DFT results

Within DFT-PBEsol, hexagonal beryllium (Be) in #194 (at a pressure of 1.5 GPa) is found to have a volume of 7.8 Å³ per atom. In the lab, Be (P63/mmc) at ambient pressure shows a volume of 8.11 Å³/atom (diffraction).